Computed values

Bi2K2RbCs3 in P3m1, no. 156 was studied in HSE06, where its lattice constant a equals 6.367 Å, its lattice constant c equals 12.10 Å, its density equals 3.832 g/cm³, its mean distance to the nearest neighbour equals 3.836 Å and its mean distance from Bi to its 11 nearest neighbours equals 4.022 Å.
CsHoSe2 in R-3m, no. 166 was studied in PET-OMat-S+D3(BJ) (machine-learned potential), where its volume equals 31.4 Å³ per atom.
ZnCo4Fe2Si in P4/nmm, no. 129 (2:2 superlattice) was studied in r2SCAN, where its volume equals 11.1 Å³ per atom.
Within SevenNet-l3i5 (machine-learned potential), FeAlAg2S4 in I-4, no. 82 is found to have a bulk modulus of 55 GPa.
Within PBEsol, InIrPdCa2 in Pmmm, no. 47 (1:1 superlattice) is found to have a volume of 22.0 Å³ per atom.
Within r2SCAN, MoCrB3 in Amm2, no. 38 (1:1 superlattice) is found to have a magnetic moment of 0.37 μB per atom.
Within r2SCAN, Hg4SeTe3 in P3m1 is found to have a formation energy of -0.19 eV per atom.
W3Mo3Nb2Ta4 in R-3m, no. 166 (1:1 superlattice) was studied in HISS, where its density of states within about 0.4 eV of the Fermi level equals 0.415 states/eV per atom.
Within PBEsol, AgCuAs2S2 in P2_1/c, no. 14 (2:2 superlattice) is found to have a formation energy of -0.11 eV per atom.
AlSiP in P3m1, no. 156 was studied in MS2, where its theoretical band gap equals 1.46 eV.
Within MACE-MPA-0 (machine-learned potential), GaAlTiCd in Pmmm, no. 47 (3:3 superlattice) is found to have a formation energy of -0.23 eV per atom.
Within v2-sregTM, MnCoRu4Sb2 in P4/mmm (1 + 1 superlattice) is found to have a density of states within about 0.4 eV of the Fermi level of 0.566 states/eV per atom, a spin polarisation near the Fermi level of 60.17 % and a largest spin moment on one atom of 3.423 μB.
Within r2SCAN, LaZrCo2SiGe in P2/m (1 + 1 superlattice) is found to have a volume of 18.1 Å³ per atom.
Within r2SCAN, Al2Ni3Ta in P4/mmm, no. 123 is found to have a density of states within about 0.4 eV of the Fermi level of 0.638 states/eV per atom.
Within PBEsol, HgGeSe in Pmmn, no. 59 is found to have a volume of 24.5 Å³ per atom.
Within EAM (force field), MoPt2-type Pt2W is found to have a volume of 16.1 Å³ per atom.
Within WC, CaIrO3-type magnesium metagermanate is found to have a theoretical band gap of 2.85 eV. In the lab, MgGeO3 (Pbca) shows an optical gap of 5.68 eV (polycrystal, 295 K, diffuse reflectance).
Within LDA, SnPt2Co2U in Imm2, no. 44 (1:1 superlattice) is found to have a theoretical band gap of 0.00 eV.
BiInAg4 in F-43m, no. 216 was studied in r2SCAN, where its formation energy equals 0.06 eV per atom.
Within SOGGA, antiperovskite SnBa3O is found to have a volume of 31.0 Å³ per atom. In the lab, SnBa3O (Pm-3m) shows a volume of 32.34 Å³/atom (diffraction).
LaYCd6 in P4/mmm (1 + 1 superlattice) was studied in HISS, where its volume equals 24.1 Å³ per atom.
IrRuTi2 in Fm-3m, no. 225 was studied in HSE06, where its density of states within about 0.4 eV of the Fermi level equals 0.844 states/eV per atom.
rock-salt TaC in Fm-3m was studied in rMS-RPBEl, where its theoretical band gap equals 0.00 eV.
Within r2SCAN, Ti2HfN in Cmc2_1, no. 36 is found to have a density of states within about 0.4 eV of the Fermi level of 0.672 states/eV per atom.
Within PBEsol, AgAu4Ta in P4/mmm, no. 123 is found to have a formation energy of -0.09 eV per atom.
YLaN2 in P4/mmm, no. 123 (1:1 superlattice) was studied in rSCAN, where its density of states within about 0.4 eV of the Fermi level equals 0.089 states/eV per atom.
Within r2SCAN, Pd3Cu3Co2 in Pmmm, no. 47 (1:1 superlattice) is found to have a mean distance from Pd to its 12 nearest neighbours of 2.653 Å.
HgBaO2 in R-3m, no. 166 was studied in HSE06+BSE, where its binding energy of the lowest direct exciton equals 1.481 eV, its energy of the lowest bright exciton equals 3.425 eV, its onset of strong absorption (10 per μm) equals 3.276 eV, its reflectance at 589 nm equals 11.61 % and its refractive index at 589 nm equals 2.033.
beta-cristobalite-type germanium oxide in I-42d, no. 122 was studied in MS0 (remark: doubtful), where its hole mass (harmonic mean over directions) equals 3.017 m_e.
Within r2SCAN+rVV10, distrontium copper trioxide (Sr2CuO3) in Immm, no. 71 is found to have a density of states within about 0.4 eV of the Fermi level of 0.122 states/eV per atom.
AuSc2Hf in P4/mmm, no. 123 was studied in PBEsol, where its density of states within about 0.4 eV of the Fermi level equals 1.092 states/eV per atom.
SrBaOTe in P4/nmm, no. 129 (1:1 superlattice) was studied in SCAN, where its electron effective mass equals 0.36 electron masses.